First-principles data

Task: estimate the PBEsol result for fluorite-type nickel disilicide.
Answer: electronic DOS in a window of about ±0.2 eV centered on the Fermi energy 0.298 states/eV per atom, average band velocity magnitude at E<sub>F</sub> 6.564 10⁵ m/s, ħω_p (directional average) 5.555 eV and mean ρ<sub>0</sub> × λ over crystal directions 12.79 10⁻¹⁶ Ω m²
When NiSi2 (Fm-3m) is measured, the plasma energy is 4.6 eV (Drude fit to optical constants).